Simulation summary

LAK predicts that In1 O1 Se2 Y1 in P4/nmm, No. 129 (remark: doubtful: it includes the strain energy of another functional's geometry) has a formation energy from the elements of -2.0 eV atom⁻¹.

HSE12s predicts that Co2 Ni1 Pd1 in P2₁/m, No. 11 has a calculated band-gap energy of 0.0 eV.

r²SCAN+rVV10 predicts that B2 Fe1 Ir1 Sc1 in I4̄m2, No. 119 has a formation energy from the elements of -0.6 eV atom⁻¹.

HSE06+D3(BJ) gives C₂₈H₂₀N₂O₂S₂ in P2₁/c, No. 14 a calculated Eg^dir of 1.959 eV.

DFT-r2SCAN gives Mn1 S2 in Fd3̄m, No. 227 a ρ of 3.550 g/cc, a mean nearest-neighbour (NN) spacing of 2.345 Å, a lattice parameter along the a axis of 9.622 Å and a mean distance between the manganese site and the 6 closest atoms of 2.345 Å. In the lab, Mn1 S2 (hauerite, Pa-3) shows a density of 3.46 g/cm³ (from specific gravity).

r²SCAN+rVV10 predicts that C1 Hf6 O2 in P3̄1m, No. 162 has a DOS within ~0.2 eV of EF of 0.670 states/eV per atom.

r²SCAN+D3(BJ) gives C2 Hg1 N2 O2 in Cmce, No. 64 (under an applied pressure of 3 GPa) a calculated Eg^dir of 3.820 eV. When C2 Hg1 N2 O2 (Cmce) at ambient pressure is measured, the optical gap is 4.4 eV (optical measurement).

DFT (LDA) predicts that In2 P1 Sb1 in P4̄m2, No. 115 (under an applied pressure of 1.5 GPa) (remark: doubtful) has a DOS within ~0.2 eV of EF of 0.384 states/eV per atom.

rVV10 predicts that C₆H₄BrN₃ in Fdd2, No. 43 has a formation energy from the elements of 0.1 eV atom⁻¹.

rigid-ion Morse (force field) gives monoclinic ZrO2 in P21/c (+4.5% shear strain between [010] and [100]) a strain energy per atom of 12.78 meV atom⁻¹ and a shear stress of 7.683 GPa.

DFT-r2SCAN predicts that Cd1 S1 in R3m, No. 160 has a lattice parameter along the a axis of 4.161 Å, a lattice parameter c of 30.48 Å, a ρ of 4.724 g/cc and a mean nearest-neighbour (NN) spacing of 2.545 Å. In experiments on Cd1 S1 (hexagonal, P63mc), the density is 4.8 g/cm³.

DFT-HSE06 predicts that Al3 Ni4 W1 in I4/mmm, No. 139 (-2% strain applied along the [001] axis) has a DOS within ~0.2 eV of EF of 0.311 states/eV per atom.

DFT-HSE06 gives Ti2Ru2CoCuAl2 in P-4m2 a calculated band-gap energy of 0.0 eV.

DFT-HSE06 gives Al1 Lu1 N4 O2 Ta2 in Fmm2, No. 42 a calculated Eg^dir of 0.497 eV, an orientationally averaged effective hole mass (harmonic average) of 0.985 m0 and a median optical transition energy of 5.747 eV.

DFT-PBEsol predicts that Ba2 Cu1 Ni3 P8 in P4̄m2, No. 115 (-2.4% strain applied along the [110] axis) has a cell volume per atom of 17 Å^3/atom.

DFT (LDA) gives F6 Hg1 Mg1 Rb2 in Fm3̄m, No. 225 a calculated band-gap energy of 3.1 eV.

DFT-PBEsol predicts that C8 Hf2 Mo3 Ta3 in P2/m, No. 10 has a mean distance between the molybdenum site and the 6 closest atoms of 2.197 Å.

DFT-PBEsol predicts that delafossite AgAlO₂ in R3̄m, No. 166 (-0.75% strain applied along the [112̄0] axis) has a strong-absorption onset (α = 10 μm⁻¹) of 2.865 eV, a reflectance at 589 nm of 21.70 %, a refractive index at 589 nm of 2.744, an absorption index k at 589 nm of 0.000, a refractive index at 193 nm of 0.928 and an absorption index k at 193 nm of 0.865.

DFT-HSE06 gives Al3 As5 Ga4 P2 in Imm2, No. 44 a calculated band-gap energy of 2.1 eV.

MACE-MPA-0 (machine-learned potential) gives Au2 In1 Sn1 in Pmmn, No. 59 (initial space group Pmmn) a cell volume per atom of 24 Å^3/atom.

DFT-r2SCAN predicts that Bi2 Cd1 in P3̄m1, No. 164 has a bulk modulus of 37 GPa.

HSE06+D3 predicts that C10H15N3S8 in P1 has a cell volume per atom of 13 Å^3/atom.

HSE06+D3 gives Hg1 I1 In1 Te1 in P3m1, No. 156 (+1.6% biaxial strain in (0001), no Poisson relaxation) a calculated Eg^dir of 1.197 eV, an orientationally averaged effective hole mass (harmonic average) of 0.353 m0, a strain energy per atom of 3.197 meV atom⁻¹ and an average in-plane normal stress (+ tensile, − compressive) of 0.775 GPa.

DFT-PBEsol gives Ca1 Cs2 S4 Zn2 in C2/m, No. 12 (-1% strain applied along the [010] axis) a strain energy per atom of 0.497 meV atom⁻¹ and a uniaxial stress (tension positive) of -0.624 GPa.